Computed values

| compound | space group | system | functional | remark | result | observed |
|---|---|---|---|---|---|---|
| HfTaO4 | R-3m | (11-20) surface, 7.1 Å film | GGA-PBE | - | work function φ 2.84 eV | - |
| In$_{6}$Te$_{5}$S | - | nanosheet | HSEsol | doubtful | electron affinity 3.77 eV | - |
| Y$_{2}$SbNbO$_{8}$ | C2, monoclinic | - | HSE06@PBE | - | calculated band gap 4.43 eV | - |
| Zr$_{2}$VN$_{3}$ | P$\bar{3}$m1, trigonal | (10$\bar{1}$0) surface plane, 10.9 Å film | GGA-PBE | doubtful: it includes the strain energy of another functional's geometry | surface energy per unit area 2.31 J/m^2 | - |
| phosphorus | Cmce, orthorhombic | - | rSCAN | - | density of states N(E) averaged over approximately E$_{F}$ ± 0.4 eV 0.054 states/eV per atom | - |
| zinc blende SiGe | F$\bar{4}$3m, cubic | (110) surface plane, 9.8 Å film, hydrogen-capped | PBE0@PBE | - | electron affinity 2.87 eV | - |
| Ti$_{4}$CN | I$\bar{4}$m2, tetragonal | (100) surface plane, 8.3 Å film | r²SCAN | - | calculated band gap 0.00 eV | - |
| Ba$_{2}$PdO$_{3}$ | Immm, orthorhombic | neutral vacancy on the palladium sublattice, 30-atom cell | GGA-PBE | - | density of states N(E) averaged over approximately E$_{F}$ ± 0.4 eV 0.369 states/eV per atom | - |
| SnSSe | P$\bar{3}$m1, trigonal | - | PBE0@PBE | - | calculated minimum direct band gap 2.526 eV | - |
| pyrite-type palladium diselenide | - | (001) surface plane, 6.2 Å film | GGA-PBE | - | work function φ 5.11 eV | PdSe2 (puckered pentagonal layered, Pbca): work function 4.88 eV (film, 20 layers, Kelvin probe force microscopy) |
| In4GaSb5 | Imm2 | - | PET-MAD-S 1.6 (machine-learned potential) | - | G$_{VRH}$ 22.45 GPa; Hill-averaged Young's modulus 57.50 GPa; ν$_{H}$ 0.280; empirically estimated Vickers hardness 3.391 GPa; v$_{L}$ (polycrystal) 3.623 km s⁻¹; polycrystalline transverse sound velocity 2.002 km s⁻¹ | - |
| InGa$_{2}$Se$_{3}$ | Cm, monoclinic | nanosheet, 1 layer | DFT-LDA | doubtful | ionization energy 5.95 eV | - |
| yttrium orthoaluminate | R$\bar{3}$c, rhombohedral | (11$\bar{2}$0) surface plane, 10.6 Å film | PBE0@PBE | - | electron affinity 1.75 eV | - |
| PtPdNi$_{2}$Ge$_{4}$ | Pm, monoclinic | - | GGA-PBEsol | - | ΔE$_{f}$ -0.44 eV atom⁻¹ | - |
| TaNbC$_{2}$ | R$\bar{3}$m, rhombohedral | - | GGA-PBEsol | - | unit-cell edge length a 3.142 angstrom; lattice constant c 15.41 angstrom | - |
| bismuth tellurochloride | P6$_{3}$mc, hexagonal | - | PBE0 | - | calculated largest spacing between adjacent energy levels near the Fermi level 2.398 eV; calculated occupied-unoccupied gap 2.398 eV | band gap 0.77 eV (an absorption edge that doping may raise slightly, at 5 K, by infrared transmission, on thin flakes) |
| Fe$_{2}$RuPb | Fm$\bar{3}$m, cubic | (110) surface plane, 8.7 Å film | GGA-PBE | - | net magnetization 1.53 μ_B/atom | - |
| SrAl$_{3}$Ga | I$\bar{4}$m2, tetragonal | - | PBEsol+D3(BJ) | doubtful: it includes the strain energy of another functional's geometry | energy relative to the composition-weighted average of SrAl$_{4}$ and SrGa$_{4}$ in their I4/mmm forms 11.73 meV atom⁻¹ | - |
| hafnium silicon selenide | P4/nmm, tetragonal | (100) surface plane, 5.3 Å film | HSE | doubtful: the k-mesh, or the interpolation on it, may be too coarse | work function φ 4.99 eV | - |
| Sc$_{2}$AlGaO$_{6}$ | R3, rhombohedral | - | rSCAN | - | calculated band gap 4.90 eV | - |
| KCuH$_{3}$ | I4/mcm, tetragonal | neutral vacancy on the hydrogen sublattice (1-fold site), 30-atom cell | r²SCAN | - | average outward displacement of the defect's nearest neighbors 0.352 angstrom; largest host-atom relaxation distance 0.479 angstrom | - |
| HfSnGe$_{3}$SiN$_{8}$ | Pm, monoclinic | - | HSE | - | calculated band gap 2.70 eV | - |
| trirutile-type magnesium tantalate | - | - | GGA-PBE | - | unit-cell edge length a 4.774 angstrom; lattice constant c 9.253 angstrom; theoretical density 7.594 g/cm3; mean nearest-neighbour distance 2.005 angstrom; minimum nearest-neighbour distance 1.988 angstrom | a = 4.719, c = 9.213 Å (polycrystal, X-ray diffraction) |
| HfSeTe | P3m1 | sheet, 2 layers | DFT-LDA | doubtful | work function φ 5.01 eV | - |
| InGa3O6 | R3 | - | MACE-MPA-0+D3(BJ) (machine-learned potential) | - | average volume per atom 10.5 Å³ per atom | - |
| CrB-type CaSi | Cmcm | (001) surface, 3.9 Å film | PBE+D3(BJ) | - | surface energy per unit area 1.09 J/m^2 | - |
| CoCu$_{2}$ | Fm$\bar{3}$m, cubic | (311) surface plane, 8.2 Å film | MEAM (force field) | - | surface energy per unit area -0.17 J/m^2 | - |
| HgZnSeTe | R3m, rhombohedral | (11$\bar{2}$0) surface plane, 4.2 Å film | DFT-LDA | - | surface energy per unit area 0.22 J/m^2 | - |
| cubic silver oxide | - | - | PBE+U | - | average volume per atom 18.9 Å³ per atom | volume 17.98 Å³/atom (diffraction) |
| costibite cobalt antimony sulfide | - | neutral antimony on the cobalt site, 24-atom cell, from the pure elements | GGA-PBEsol | - | formation energy 3.84 eV | - |
| LiSnNO | Pca2$_{1}$, orthorhombic | - | HSE06@PBE | - | calculated band gap 2.82 eV | - |
| In$_{4}$Sb$_{3}$As | P$\bar{4}$3m, cubic | neutral arsenic on the indium site, 32-atom cell | DFT-LDA | doubtful | net spin magnetic moment per cell 0.000 μB | - |